| compound | symmetry | system | experiment | method | remark | result |
|---|---|---|---|---|---|---|
| PdPtNi6 | P-6m2 | no spin | - | r2SCAN-L | - | density of states within about 0.2 eV of the Fermi level 3.067 states/eV per atom; energy relative to the ferromagnetic start 74.89 meV per Ni atom |
| cubic rhodium silicide Rh$_{7}$Si | Fm$\bar{3}$m | - | - | DFT (LDA) | - | density of states within about 0.2 eV of the Fermi level 0.940 states/eV per atom |
| tetragonal La$_{2}$SmO$_{4}$Cl | P4/mmm | - | - | DFT (r2SCAN) | - | density of states within about 0.2 eV of the Fermi level 0.611 states/eV per atom; spin polarisation near the Fermi level 100 %; largest spin moment on one atom 4.875 μB |
| trigonal intermetallic FeCoNi | P3m1 | on the lattice of RuCoNi | - | DFT (PBEsol) | - | density of states within about 0.2 eV of the Fermi level 1.198 states/eV per atom; spin polarisation near the Fermi level -72.62 %; largest spin moment on one atom 2.626 μB |
| hexagonal intermetallic Mg$_{3}$Y$_{3}$Au$_{2}$Cu | P$\bar{6}$2m | -2.4% biaxial strain in the (11-20) plane | - | DFT (PBEsol) | - | density of states within about 0.2 eV of the Fermi level 0.758 states/eV per atom; energy relative to the unstrained cell 8.234 meV/atom; mean in-plane stress, positive in tension -2.584 GPa |
| ZrNbO4 | R-3m | - | - | DFT (r2SCAN) | - | density of states within about 0.2 eV of the Fermi level 1.053 states/eV per atom |
| Heusler FeCo2Ge | Fm-3m | - | - | DFT (LDA) | - | density of states within about 0.2 eV of the Fermi level 1.500 states/eV per atom; mean Fermi velocity 1.803 10⁵ m/s; spin polarisation near the Fermi level -71.32 %; largest spin moment on one atom 2.529 μB |
| hexagonal intermetallic UCuSn | P6$_{3}$/mmc | - | - | LDA (VWN) | - | density of states within about 0.2 eV of the Fermi level 1.445 states/eV per atom; spin polarisation near the Fermi level 38.36 %; largest spin moment on one atom 1.933 μB |
| orthorhombic intermetallic MnPd$_{3}$Ni$_{4}$ | Immm | on the lattice of MnPd3Cu4 | - | BEEF-vdW | - | density of states within about 0.2 eV of the Fermi level 1.183 states/eV per atom; spin polarisation near the Fermi level -75.83 %; largest spin moment on one atom 3.902 μB |
| Ti5ZnCd2 | I4/mmm | - | - | BEEF-vdW | - | density of states within about 0.2 eV of the Fermi level 1.096 states/eV per atom |
| L12 FeNi$_{3}$ | Pm$\bar{3}$m | - | C11 250.8 GPa (rectangular parallelepiped resonance), C12 148 GPa (298 K) | DFT (r2SCAN) | - | density of states within about 0.2 eV of the Fermi level 0.608 states/eV per atom; spin polarisation near the Fermi level -57.00 %; shear modulus (Hill average) 103.7 GPa; Young's modulus (Hill average) 267.0 GPa; elastic constant C11 294.8 GPa; elastic constant C12 167.3 GPa |
| Sc4CGa2 | I4/mmm | on the lattice of Y4CGa2 | - | vdW-DF-cx | doubtful: the average over energy may be far from the value at the Fermi level itself, and can even change the other way | density of states within about 0.2 eV of the Fermi level 0.336 states/eV per atom |